First-principles data

When CdI2 (P63mc) is measured, the smallest direct gap is 3.8 eV (at an unstated temperature, by optical reflectivity, on a single crystal).
Task: estimate the HSE result for 4H-cadmium diiodide.
Answer: calculated minimum vertical gap between the valence and conduction bands 3.28 eV

Experiment gives Cu2SiS3 (Cc) a density of 3.63 g/cm³ (low-temperature).
Task: estimate the r²SCAN result for monoclinic Cu2SiS3.
Answer: ρ 3.99 g/cm3 and E_coh per atom 4.10 eV per atom

Q: What does r2SCAN+rVV10 give for K4Ra2PbAs4 (space group #185)?
A: The O2 uptake by weight in the first reaction step is 0.8 %.

Q: What does r²SCAN give for CaFe2P4 (space group #139)?
A: The V/N is 16.2 Å³/atom.

Q: What does r²SCAN give for MgTi2Rh5Pd4 (space group #25)?
A: The net magnetic moment μ is 0.00 μ_B/atom.

Task: estimate the HSE result for Mg2HgF6 (space group #146).
Answer: calculated energy band gap 4.69 eV

Experimentally, FeO(OH) (Pmn21) has a volume of 8.19 Å³/atom (diffraction).
Q: What does r2SCAN+U+rVV10 give for epsilon-iron(III) oxyhydroxide (space group #31)?
A: The V/N is 8.2 Å³/atom.

Task: estimate the GGA-PBE result for RbBaVSe4 (space group #11).
Answer: V/N 34.0 Å³/atom

Task: estimate the GGA-PBE result for LiYMgNiAl2 (space group #63).
Answer: ΔE_f -0.40 eV per atom

Q: What does r2SCAN+rVV10 give for Cs2NiSnCl6 (space group #225)?
A: The E(lowest non-FM order) − E(FM) is -54 meV per magnetic atom.

Q: What does r2SCAN+rVV10 give for Al3V(OH)12 (space group #1) (remark: the magnetic order is undecided)?
A: The net magnetic moment μ is 0.07 μ_B/atom.

Task: estimate the r²SCAN result for β-Au2CuAl.
Answer: ρ 13.31 g/cm3, decomposition energy (negative if stable) -19 meV atom⁻¹, E_coh per atom 3.84 eV per atom and DOS(E_F) 0.25 per eV per atom

Q: What does GGA-PBEsol give for LaLu2Pt2 (space group #62)?
A: The net magnetic moment μ is 0.00 μ_B/atom.

Q: What does GGA-PBE give for K4MnSbCl3 (space group #129)?
A: The ΔE_f is -1.41 eV per atom.

Task: estimate the r²SCAN result for CaMn2F6 (space group #12).
Answer: ρ 4.03 g/cm3, decomposition energy (negative if stable) 33 meV atom⁻¹ and E_coh per atom 4.84 eV per atom

Q: What does r²SCAN give for Na6PdI8 (space group #225)?
A: The ρ is 4.00 g/cm3 and the E_coh per atom is 2.58 eV per atom.